First-principles data

We ran GGA-PBE on ScYO3 (R32) and found that its heat of formation is -3.49 eV per atom.
We ran SevenNet-0 (machine-learned potential) on EuAg3Hg2 (Cmmm) and found that its heat of formation is -0.21 eV per atom.
When Ag$_2$In$_2$IClBr$_2$ (P4mm) is calculated with r2SCAN meta-GGA, the heat of formation is -0.62 eV per atom.
We ran GGA-PBE on SiIn (Fm$\bar{3}$m) and found that its heat of formation is 0.43 eV per atom.
We ran GGA-PBE on Y3Sc4N7 (C2/m) (C2/m order with 48% unlike pairs) and found that its heat of formation is -1.79 eV per atom.
When rhombohedral perovskite lanthanum chromite is calculated with GGA-PBE, the heat of formation is -2.81 eV per atom. Experimentally, LaCrO3 (Pnma) has a formation enthalpy of -1536 kJ/mol (298.15 K, from solid-state cell emf measured at 875-1175 K).
When LiPdAl$_2$ (Fm$\bar{3}$m) is calculated with DFT-LDA, the heat of formation is -0.69 eV per atom.
When LuYCo$_4$ (F$\bar{4}$3m) (spin-polarized, FM) is calculated with GGA-PBE, the heat of formation is -0.24 eV per atom.
When Fe3GaC (Pm-3m) is calculated with GGA-PBE, the heat of formation is -0.04 eV per atom.
When Hg5S3Se2 (R3m) is calculated with PBE+D3(BJ) (remark: doubtful: it includes the strain energy of another functional's geometry), the heat of formation is -0.27 eV per atom.
We ran PET-OMat-S (machine-learned potential) on Rb$_2$AuInBr$_6$ (Fm$\bar{3}$m) and found that its heat of formation is -1.15 eV per atom.
We ran r2SCAN meta-GGA on ordered Mg$_{0.8}$Cd$_{0.2}$Se (R3m) and found that its heat of formation is -1.32 eV per atom.